Crystal; Symmetry; Case; expt.; Theory; Result
mercury chromite; Fd-3m; -; -; r2SCAN+U, averaged at 300 K; mean hole mass 5.48 mₑ
Sc2CuGa; P4/mmm; -; -; r2SCAN; "density 5.19 g/cm³; energy above competing phases 20 meV/atom; cohesive energy 4.18 eV/atom; states at Fermi level 0.58 per eV per atom"
tetrafluoroammonium tetrafluoroborate; P-43m; -; -; BSE on r2SCAN; "linear dichroism of the N K edge 0.000 Mb; depth of the N K edge's first peak under the conduction band by the Bethe-Salpeter equation 7.8 eV"
BaPtP; P-6m2; -; -; r2SCAN; formation energy -1.19 eV/atom
CdCN2; R-3m; -; -; HSE06; calculated least direct gap 3.73 eV
molybdenum trioxide; Cmcm; -; -; r2SCAN+rVV10; "lowest optical vibration 94 cm⁻¹; highest vibration at Γ, with the longitudinal shift 1000 cm⁻¹"
NaAsS2; C2/c; -; NaAsS2 (P21/c): volume = 23.13 Å³/atom (diffraction); r2SCAN; volume 22.6 Å³/atom
BiPaO4; R-3m; -; -; HSE06; calculated band gap 4.27 eV
Sr2TaTcO6; Fm-3m; wavelength: 633, thickness: 10; -; PBEsol; "least plasma energy over polarisations 3.13 eV; width of the clear window above the lowest plasmon 1.06 eV; reflectance at 633 nm 17 %; plasmonic quality −ε1/ε2 at 633 nm 0.00; lightness L* 57; redness a* -8"
Ti2NbAl; Fm-3m; -; -; r2SCAN; "density 5.35 g/cm³; energy above competing phases 54 meV/atom; cohesive energy 5.09 eV/atom; states at Fermi level 0.84 per eV per atom"
hcp TcH; -; -; -; anisotropic Eliashberg theory in r2SCAN; superconducting temperature by anisotropic Eliashberg theory in r2SCAN 0.7 K
LiNbB4; Immm; -; -; PBE; formation energy -0.44 eV/atom
K2HBr5; P2/m; -; -; r2SCAN+rVV10; formation energy -1.06 eV/atom
ordered Ba0.5Ca0.5CO3; R32; -; -; DD-r2SCANH with spin-orbit coupling; excess of the least direct gap over the band gap by DD-r2SCANH 0.00 eV
K2NiF4-type barium orthoplumbate; -; -; -; a calculation of effective masses (r2SCAN on HSE06's structure, without spin-orbit coupling); "mean hole mass in r2SCAN 1.96 mₑ; density-of-states mass of the electrons 0.47 mₑ; electron mass in the lightest direction 0.44 mₑ; electron mass in the heaviest direction 0.50 mₑ; electrons' distance to the next band at their edge 2.99 eV; density-of-states mass of the holes 6.96 mₑ"
Cs2SrPbF6; I4/m; -; -; r2SCAN+rVV10; net magnetic moment 0.00 μB/atom